CH3GeNO (space group Pnma), at 4 GPa / HSE06+D3 / atomic volume: 10.5 Å³ per atom
InMg4Se5 (space group I4/mmm) / DFT-r2SCAN / average DOS within approximately ±0.2 eV of the Fermi level: 0.059 states/eV per atom
Nb5Cr3 (space group P4/mmm) / PET-OMat-S (machine-learned potential) / lowest zone-center optical phonon frequency (negative if imaginary): 36.64 cm⁻¹
C4H12Br4FeAs (space group F-43m), +3% shear strain between [001] and [110] / HSE06+D3 (remark: doubtful) / m_h* (harmonic average over directions): 1.564 m₀
RuCo3Y2Ge4 (space group P-4m2) / WC (remark: doubtful: it includes the strain energy of another functional's geometry) / enthalpy of formation: -0.67 eV/atom
MgZnAg4Si2S8 (space group Amm2) / PET-OMat-S (machine-learned potential) / atomic volume: 21.7 Å³ per atom
ordered YAs0.5Sb0.5 (space group R-3m) / GAM / calculated band-gap energy: 0.00 eV
Cu3Co2Ti3 (space group P-62m) / BLYP / calculated band-gap energy: 0.00 eV
Al5NiPdBa (space group Imm2) / BEEF-vdW / enthalpy of formation: -0.51 eV/atom
Ca2SrBaAs2O (space group I4mm) / DFT-r2SCAN / ρ: 4.311 g cm⁻³ / mean nearest-neighbor separation: 2.709 Å / lattice parameter a: 4.673 Å / cell length c: 16.62 Å / As-site bond length averaged over the 9 nearest neighbours: 3.279 Å
Al2PdFe (space group P4/mmm) / DFT-HSE06 / elastic constant C13: 112.0 GPa / elastic constant C33: 323.0 GPa / elastic constant C44: 110.9 GPa / Poisson's ratio (Voigt–Reuss–Hill average): 0.257 / aggregate compressional wave velocity V_P: 6.791 km s⁻¹ / polycrystalline shear wave velocity: 3.883 km s⁻¹
Cs2SiH6 (space group Fm-3m), +2% uniaxial strain along [001] / GAM / atomic volume: 18.4 Å³ per atom
C16H6N4O4 (space group P21), at p = 3 GPa / r2SCAN+D3(BJ) / lowest zone-center optical phonon frequency (negative if imaginary): 39.62 cm⁻¹
LaCl3 (space group P63/mmc) / WC / calculated smallest direct gap: 3.009 eV; vs observed: LaCl3 (P63/m): band gap = 7.0 eV
Cu2CaSe2 (space group P-3m1), constrained to the CaCu2S2 lattice / DFT-r2SCAN / average electron effective mass: 0.19 m₀
ordered In0.75Ga0.25Se0.75S0.25 (space group R3m) / DFT (LDA) (remark: doubtful: it includes the strain energy of another functional's geometry) / enthalpy of formation: -0.54 eV/atom
Fe6O (space group P-31m) / vdW-DF-cx / average DOS within approximately ±0.2 eV of the Fermi level: 1.180 states/eV per atom / spin polarization near E_F: -23.48 % / largest atomic spin magnetic moment: 2.507 μB
AgNaTa2O6 (space group Amm2) / SevenNet-0 (machine-learned potential) / enthalpy of formation: -2.34 eV/atom
Ni2Au2Co (space group I4mm) / DFT (LDA) / average DOS within approximately ±0.2 eV of the Fermi level: 1.066 states/eV per atom / spin polarization near E_F: -56.24 % / largest atomic spin magnetic moment: 1.674 μB
Al4CuNiRh2 (space group Amm2), constrained to the Co2NiCuAl4 lattice / r2SCAN+rVV10 / average DOS within approximately ±0.2 eV of the Fermi level: 0.340 states/eV per atom
Sn2In3PdAg2Cu4 (space group Pm), +2% uniaxial strain parallel to [001] / DFT-r2SCAN / lattice parameter a: 7.569 Å / length of lattice vector b: 4.330 Å / cell length c: 14.56 Å / ρ: 8.199 g cm⁻³ / mean nearest-neighbor separation: 2.599 Å / smallest first-neighbour distance of tin: 2.545 Å
MgCa4Sr (space group P4/mmm) / LDA+U / atomic volume: 36.8 Å³ per atom
InSn3N (space group Pm-3m) / PET-OMAD-S (machine-learned potential) / atomic volume: 21.9 Å³ per atom
Sr3Y2MoO9 (space group P-3m1), on the lattice of Ba3Y2MoO9 / evGW0@r2SCAN / calculated smallest direct gap: 4.005 eV
ordered Ag2Zn0.5Cd0.5O4 (space group F-43m), constrained to the Cu4ZnCdO8 lattice / DFT-HSE06 (remark: doubtful: the cells may be in different spin or electronic states, so their differences needn't come from the stated change) / calculated band-gap energy: 0.00 eV
Ga4AlNAs4 (space group R3m) / PET-OMAD-S (machine-learned potential) / atomic volume: 20.0 Å³ per atom
MnCrAs (space group P4/nmm) / DFT (LDA) (remark: doubtful: it includes the strain energy of another functional's geometry) / enthalpy of formation: -0.01 eV/atom
Ir2Cr (space group Cm) / DFT-HSE06 / calculated band-gap energy: 0.00 eV
ZrTiCu (space group Cmmm) / PET-OMat-S (machine-learned potential) (remark: without LO-TO splitting) / highest phonon wavenumber at q = 0 (without LO–TO splitting): 243 cm⁻¹
InGaPSb (space group P3m1) / LDA+SOC / calculated band-gap energy: 0.00 eV
Pd5Ag2Cu2Sn3 (space group Imm2), -2.4% uniaxial strain along [001] / HISS / calculated band-gap energy: 0.00 eV
C14H14N4O6 (space group P-1), +2.4% uniaxial strain along [010], other dimensions held / HSE06+D3 / calculated band-gap energy: 3.45 eV